Computed values

crystal; space group; case; functional; remark; result; experiment
stishovite (SiO2); P42/mnm; (100) surface, 10.5 Å film; SevenNet-0 (machine-learned potential); -; γ_surf 1.06 J m-2; SiO2 (amorphous): mean surface energy 0.26 J/m² (siloxane (Si-O-Si) surface)
InGaTe₅; No. 82; -; GGA-PBE; -; harmonic average of the effective mass of holes over crystal directions 0.303 m_0; -
PtPd3Ni2Si3; Amm2; (010) surface, 21.1 Å film; PW91; doubtful: it includes the strain energy of another functional's geometry; γ_surf 1.75 J m-2; -
MnP-type NiSi; Pnma; (001) surface, 11.0 Å film; GGA-PBE; doubtful: it includes the strain energy of another functional's geometry; γ_surf 1.89 J m-2; -
AgAu₂; No. 71; (010) facet, 8.2 Å film; EAM (force field); -; γ_surf 1.03 J m-2; -
hcp zirconium; -; (0001) facet, 12.9 Å film; GGA-PBE; -; "mean nearest-neighbour distance 3.083 Å; separation of the film's two opposite outermost atomic planes 10.10 Å; minimum atomic pair distance r_min 3.047 Å"; -
InGaP2; Cm; -; HSE; -; theoretical E_g 1.59 eV; InGaP2 (alloy, F-43m): band gap 1.9 eV (295 K)
parascandolaite (potassium trifluoromagnesate); -; point defect V_{K}×, 40-atom cell; r²SCAN; -; "total spin moment per cell 0.990 Bohr magnetons; highest spin moment of any atom 0.042 Bohr magnetons"; -